{"compound": "O3PbTi", "space_group": "R-3, #148", "method": "an optimally tuned hybrid with spin-orbit coupling", "calculated band gap [eV]": 3.41}
{"compound": "fischesserite Ag3AuSe2", "method": "r2SCAN+rVV10", "formation energy [eV per atom]": -0.13, "expt.": "formation enthalpy = -77.17 kJ/mol (powder, 298.15 K, EMF of solid-state galvanic cells)"}
{"compound": "BaO6PbScTa", "space_group": "R3m, #160", "method": "r2SCAN", "density [g/cm³]": 7.98, "cohesive energy [eV/atom]": 6.41}
{"compound": "orthorhombic Bi2Se3", "method": "r2SCAN+rVV10", "density [g/cm³]": 7.23, "energy above competing phases [meV/atom]": 11, "cohesive energy [eV/atom]": 3.07, "expt.": "Bi2Se3 (R-3m): cohesive energy = 2.62 eV per atom (heats of formation); Bi2Se3 (tetradymite, R-3m): density = 7.51 g/cm³"}